Calculated properties

According to HSEsol, BiCeTe (P4/nmm, no. 129) (-4.5% (100) biaxial strain) has a largest local magnetic moment (spin contribution) of 0.986 μ_B.
According to DFT (r2SCAN), TaTiRuO6 (P42nm, no. 102) has a largest local magnetic moment (spin contribution) of 0.823 μ_B.
At the hybrid DFT (HSE06) level, ordered NbReSe2.5Te1.5 (P3m1, no. 156) (remark: doubtful) shows a largest local magnetic moment (spin contribution) of 0.910 μ_B.
At the r2SCAN+rVV10 level, Sr2CaCoS6 (P21/c) shows a largest local magnetic moment (spin contribution) of 1.068 μ_B.
According to DFT (PBEsol), Ba2MnSe4 (Fmmm) (-3% uniaxial strain along [100], other dimensions held) (remark: not the ground state) has a largest local magnetic moment (spin contribution) of 2.860 μ_B, a strain energy Es of 6.088 meV atom⁻¹ and a uniaxial stress σ (positive in tension) of -2.657 GPa.
At the DFT (r2SCAN) level, CsCoCl3 (P63/mmc) (+2.25% biaxial strain in the (0001) plane, other dimensions held) shows a largest local magnetic moment (spin contribution) of 2.618 μ_B, a strain energy Es of 3.301 meV atom⁻¹ and a mean in-plane stress σ∥ (positive = tensile) of 0.398 GPa. As measured, unstrained CsCoCl3 (P63/mmc) has an ordered moment of 3.11 μB (single crystal, for Co, neutron diffraction).
At the DFT-LDA level, MnGe4S5 (I4, no. 79) (fixed MnGe4Se5 cell) shows a largest local magnetic moment (spin contribution) of 4.054 μ_B.
At the optB88-vdW level, V2Si2O7 (Fd-3m) shows a largest local magnetic moment (spin contribution) of 1.896 μ_B.
At the LAK level, SrSc2FeO6 (R-3) shows a largest local magnetic moment (spin contribution) of 1.919 μ_B.
At the HSE06+D3(BJ) level, GeTiSe3 (R-3, no. 148) (at 3 GPa) (remark: doubtful: a missing or small moment may come from starting with too little spin, or none) shows a largest local magnetic moment (spin contribution) of 0.004 μ_B.
At the DFT (PBEsol) level, CrAs2 (chromium diarsenide) (Pnn2, no. 34) (at 2.5 GPa) shows a largest local magnetic moment (spin contribution) of 1.998 μ_B.
At the DFT (PBEsol) level, SnNiNa2O4 (P2/m, no. 10) (up-up-down magnetic order) shows a largest local magnetic moment (spin contribution) of 1.521 μ_B and an energy measured from the state obtained with initially parallel spins of -10.01 meV per Ni atom.